Calculated properties

crystal & space group & case & method & remark & highest-frequency Γ mode without LO–TO splitting [cm^-1] & lab value \\
\hline
tetragonal HfZr$_2$SiO$_8$ & I$\bar{4}$, No. 82 & - & MACE-MPA-0 (machine-learned potential) & without LO-TO splitting & 773 & - \\
rhombohedral CrPbSTe & R3m, No. 160 & - & MACE-MPA-0 (machine-learned potential) & not the ground state; doubtful: it relaxed to a cell whose proportions differ from the given one's by over 8%; without LO-TO splitting & 252 & - \\
trigonal Al$_2$PSb & P3m1, No. 156 & ε_[11$\bar{2}$0] = -0.5%, uniaxial & PET-OMAD-S+D3(BJ) (machine-learned potential) & without LO-TO splitting & 416 & - \\
orthorhombic Al$_4$P$_2$BiSb & Pmm2, No. 25 & - & PBEsol & without LO-TO splitting & 377 & - \\
trigonal SnSi$_5$ & P3m1, No. 156 & - & r2SCAN & without LO-TO splitting & 494 & - \\
trigonal AuCu$_7$In$_4$ & P$\bar{3}$m1, No. 164 & - & PET-OMat-S (machine-learned potential) & without LO-TO splitting & 186 & - \\
orthorhombic CrO$_3$ & Ama2, No. 40 & ε_[001] = -1.5%, uniaxial & PBE+D3(BJ) & without LO-TO splitting & 1049 & - \\
WZ InP & - & - & BLYP & without LO-TO splitting & 295 & InP (zinc blende (B3), F-43m): highest zone-centre phonon = 306.9 cm⁻¹ (confocal micro-Raman) \\